First-principles data

* AlInYN₃ in P4mm, at 12 gigapascals: MACE-MPA-0 (machine-learned potential) average volume per atom 12 Å^3/atom
* Sn₂Co₂RuMn in P3̄m1: PET-OMat-S (machine-learned potential) average volume per atom 15 Å^3/atom
* Al in Fm3̄m, (110) in-plane biaxial strain of -2.4%: SevenNet-0 (machine-learned potential) average volume per atom 16 Å^3/atom [expt.: unstrained Al (Fm-3m): volume = 16.60 Å³/atom (diffraction)]
* Si₃C₂ in Imm2, at 20 gigapascals: PBE average volume per atom 11 Å^3/atom